DFT results

Crystal  Space group  System  Functional  Remark  Maximum zone-center phonon frequency (no LO-TO splitting) [cm-1]  experimental value
YNi2In4  I4/mmm  -  SevenNet-l3i5 (machine-learned potential)  without LO-TO splitting  181  -
MnGa2  P4/mmm  -  r2SCAN meta-GGA  without LO-TO splitting  297  -
chalcopyrite CdGeP₂  -  -  MACE-MPA-0 (machine-learned potential)  without LO-TO splitting  321  -
W₂CrFe intermetallic  Fm3̄m  on the lattice of Ta2CrFe  HSE06 hybrid DFT  without LO-TO splitting  272  -
ordered Sc₀.₅In₀.₅N  Pmmn  at 6 GPa  DFT (PBEsol)  without LO-TO splitting  589  -
Ni3Pb  Pm-3m  on the lattice of Pt3Pb  HISS  without LO-TO splitting  133  -
titanium niobium silicide (Ti₂NbSi₂)  P4/mbm  +3% uniaxial strain along [110]  PET-OMat-S (machine-learned potential)  without LO-TO splitting  452  -
Ni2CuSn  I4/mmm  +2% biaxial strain in the (001) plane  DFT (PBEsol)  without LO-TO splitting  246  -
hafnium oxide (HfO₂)  C2/m  -  r2SCAN meta-GGA  without LO-TO splitting  845  HfO2 (monoclinic, P21/c): highest zone-centre phonon 774 cm⁻¹ (highest Raman-active mode, Raman spectroscopy)
Au₃AgCu₂ intermetallic  P4/mmm  -  DFT (PBEsol)  without LO-TO splitting  201  -
chromium silicide (Cr₃Si)  Fm3̄m  +1.6% uniaxial strain along [001], other dimensions held  r2SCAN meta-GGA  doubtful; without LO-TO splitting  351  -
zircon-type GdAsO₄  -  +3.38% shear strain between [110] and [001]  PET-OMat-S (machine-learned potential)  without LO-TO splitting  828  unstrained GdAsO4 (I41/amd): highest zone-centre phonon 887 cm⁻¹ (polarised Raman)
Nb₃TiRh₂ intermetallic  P4mm  -  DFT (PBEsol)  without LO-TO splitting  283  -
Pb2SiGe3  Cm  at 2 GPa  DFT (PBEsol)  without LO-TO splitting  377  -
titanium tungsten phosphide (TiWP₂)  P3̄m1  -  r2SCAN meta-GGA  without LO-TO splitting  422  -
CuAl2Se3Br  Cm  on the lattice of CuAl2Se3I  r2SCAN meta-GGA  without LO-TO splitting  397  -